First-principles data

Cl (#64), +0.75% uniaxial deformation along [100] / HSE06+D3 / mean atomic volume: 31.7 Å³ per atom [experimental value: unstrained Cl (Cmce): volume = 27.89 Å³/atom (55 K, diffraction)]
PbSi₂Ge₃ (#21) / PET-MAD-S 1.6 (machine-learned potential) / mean atomic volume: 24.5 Å³ per atom